{"formula": "ScHf5N6", "sg": "R-3m", "xc": "r2SCAN", "bulk modulus K [GPa]": 264}
{"formula": "U2Co3Al", "sg": "P63/mmc", "xc": "r2SCAN", "bulk modulus K [GPa]": 148}
{"formula": "Bi2Te3-type indium(III) telluride", "xc": "r²SCAN+rVV10", "bulk modulus K [GPa]": 35}
{"formula": "Na₃SF", "sg": "No. 62", "xc": "r²SCAN+rVV10", "bulk modulus K [GPa]": 35}
{"formula": "ullmannite-type NiSbSe", "xc": "r2SCAN", "bulk modulus K [GPa]": 95}
{"formula": "BaBS₃", "sg": "No. 1", "xc": "r²SCAN+rVV10", "bulk modulus K [GPa]": 31}
{"formula": "Fe₃SnGe", "sg": "No. 166", "xc": "r2SCAN", "bulk modulus K [GPa]": 96}
{"formula": "Fe₄Ni", "sg": "No. 166", "experiment": "Fe0.8Ni0.2 (alloy, ε (hcp), P63/mmc): bulk modulus 171.8 GPa (high-pressure phase, extrapolated to zero pressure, diamond-anvil XRD)", "xc": "r²SCAN+rVV10", "bulk modulus K [GPa]": 186}
{"formula": "SrTaRh₂", "sg": "No. 123", "xc": "r2SCAN", "bulk modulus K [GPa]": 115}
{"formula": "NaAsF₆ (sodium hexafluoroarsenate)", "sg": "No. 148", "xc": "r²SCAN+rVV10", "bulk modulus K [GPa]": 20}
{"formula": "inverse spinel magnesium indium oxide", "sg": "No. 74", "xc": "r2SCAN", "bulk modulus K [GPa]": 156}
{"formula": "C40 VSi2", "sg": "P6422", "experiment": "bulk modulus 167.2 GPa (single crystal, Hill average of measured single-crystal elastic constants)", "xc": "PBEsol", "bulk modulus K [GPa]": 188}
{"formula": "SrIn₂Bi₂", "sg": "No. 194", "xc": "r2SCAN", "bulk modulus K [GPa]": 35}
{"formula": "Ag₈Hg₃PtGe₄Te₈S₈", "sg": "No. 5", "xc": "r2SCAN", "bulk modulus K [GPa]": 46}
{"formula": "CaSc4Au5", "sg": "P4/mmm", "xc": "r2SCAN", "bulk modulus K [GPa]": 99}
{"formula": "Rb₂LiGaF₆", "sg": "No. 225", "xc": "r2SCAN", "bulk modulus K [GPa]": 51}
{"formula": "Sr₂Ta₂O₇ (strontium pyrotantalate)", "sg": "No. 63", "xc": "r2SCAN", "bulk modulus K [GPa]": 141}
{"formula": "Nb₈Rh₂₃Al", "sg": "No. 123", "xc": "r2SCAN", "bulk modulus K [GPa]": 266}
{"formula": "Y₃Ni₅Al₁₉", "sg": "No. 63", "xc": "r2SCAN", "bulk modulus K [GPa]": 108}
{"formula": "Pd₅S₈", "sg": "No. 216", "xc": "r2SCAN", "bulk modulus K [GPa]": 78}
{"formula": "Rb₂AgIn₇", "sg": "No. 99", "xc": "r2SCAN", "bulk modulus K [GPa]": 31}
{"formula": "ZrSi2O6", "sg": "C2/c", "xc": "r²SCAN+rVV10", "bulk modulus K [GPa]": 100}
{"formula": "NaLiS", "sg": "No. 129", "xc": "r2SCAN", "bulk modulus K [GPa]": 38}
{"formula": "CuMg₂AlSe₄", "sg": "No. 31", "xc": "r2SCAN", "bulk modulus K [GPa]": 58}
{"formula": "BiInSe₃", "sg": "No. 160", "xc": "r2SCAN", "bulk modulus K [GPa]": 23}
{"formula": "Lu₂Pt", "sg": "No. 62", "xc": "r2SCAN", "bulk modulus K [GPa]": 86}
{"formula": "CuTaO3", "sg": "C2/m", "xc": "r2SCAN", "bulk modulus K [GPa]": 62}
{"formula": "BaSr₂(PO₄)₂", "sg": "No. 166", "xc": "r2SCAN", "bulk modulus K [GPa]": 91}
{"formula": "Zn₄In₂O₇", "sg": "No. 194", "xc": "r2SCAN", "bulk modulus K [GPa]": 151}
{"formula": "YSb3Te6", "sg": "R3m", "xc": "r2SCAN", "bulk modulus K [GPa]": 23}
{"formula": "Mg₃HgFe₄P₁₆O₄₈", "sg": "No. 3", "xc": "r²SCAN+U", "bulk modulus K [GPa]": 65}
{"formula": "Ag24RuSb7O32", "sg": "P1", "xc": "r2SCAN", "bulk modulus K [GPa]": 95}